Calculated properties

lithium niobite (LiNbO2) by DFT (PBEsol) → volume 9.4 Å³/atom [observed: volume 9.66 Å³/atom (diffraction)]
Ti2Co3Ga (P-3m1, trigonal) by MACE-MPA-0 (machine-learned potential) → volume 12.6 Å³/atom
Cs2Tl3I4Br (C2/m, monoclinic) by DFT (PBEsol) → volume 45.5 Å³/atom
Zn4CuNiSe8 (F-43m, cubic) by r2SCAN meta-GGA → volume 20.4 Å³/atom
Ir2Ni (Immm, orthorhombic) by r2SCAN meta-GGA → volume 13.0 Å³/atom
lithium superoxide (Pbca, orthorhombic) by SevenNet-0 (machine-learned potential) → volume 10.3 Å³/atom [observed: LiO2 (Fm-3m): volume 8.59 Å³/atom (diffraction)]
Hf2TiSe4Te2 (C2/m, monoclinic) by rVV10 → volume 26.8 Å³/atom
BaSiGe (P2/c, monoclinic) by PET-OMat-S (machine-learned potential) → volume 27.3 Å³/atom
CmCl3 (P63/m, hexagonal) by r2SCAN meta-GGA → volume 25.0 Å³/atom
MgNbOsGa (F-43m, cubic) by MACE-MPA-0 (machine-learned potential) → volume 15.7 Å³/atom
Na3Ca3Sb2Bi (P-62m) by r2SCAN meta-GGA → volume 29.4 Å³/atom
In2GaAlTe4 (I-42m, tetragonal) by r2SCAN meta-GGA → volume 31.1 Å³/atom
vanadium dioxide (Pbca, orthorhombic) by DFT (PBEsol) → volume 10.0 Å³/atom [observed: VO2 (P21/c): volume 9.84 Å³/atom (diffraction)]
CsZnCdBO3Cl2 (R3, rhombohedral) by mBEEF → volume 25.4 Å³/atom
SrMg5Se6 (C2/m, monoclinic) by r2SCAN meta-GGA → volume 22.2 Å³/atom
La3ScLu4S12 (Pm) by DFT (PBEsol) → volume 22.7 Å³/atom
Ga2InB3AsSb5 (Pmm2) by PET-OMAD-S (machine-learned potential) → volume 22.6 Å³/atom
Hf3ZrFe4Cu2 (P1) by r2SCAN meta-GGA → volume 15.1 Å³/atom
BaPdGe (P213, cubic) by MACE-MPA-0 (machine-learned potential) → volume 27.1 Å³/atom
In2Al4AsPSb4 (Cm) by DFT (PBEsol) → volume 28.3 Å³/atom
Sc4In2O (I4/mmm) by DFT (PBEsol) → volume 19.9 Å³/atom
Zr3Ir2RhIn3 (P-62m, hexagonal) by r2SCAN meta-GGA → volume 18.8 Å³/atom
CoIn5 (I4/mcm, tetragonal) by DFT (PBEsol) → volume 21.3 Å³/atom
GaAl7Sb8 (Pmm2) by r2SCAN meta-GGA → volume 29.5 Å³/atom
Y5Ga3Ge (Cm) by r2SCAN+D3(BJ)-ATM → volume 24.2 Å³/atom
Sr2AuO2Cl (R-3m, rhombohedral) by HSE06 hybrid DFT → volume 22.3 Å³/atom
Tl3AgAl2F10 (Pmm2, orthorhombic) by vdW-DF3-opt1 → volume 18.0 Å³/atom
LiGdO2 (Pnma, orthorhombic) by DFT (PBEsol) → volume 12.7 Å³/atom
ordered TlBr0.8I0.2 (I4/mmm, tetragonal) by r2SCAN meta-GGA → volume 38.7 Å³/atom
Ru2RhCo2Al5 (Pm, monoclinic) by r2SCAN meta-GGA → volume 12.5 Å³/atom
Cs2AgAuBr3Cl3 (Fmm2, orthorhombic) by r2SCAN meta-GGA → volume 32.1 Å³/atom
La2Pd2AlGa3Ge2 (C2) by SevenNet-0 (machine-learned potential) → volume 20.2 Å³/atom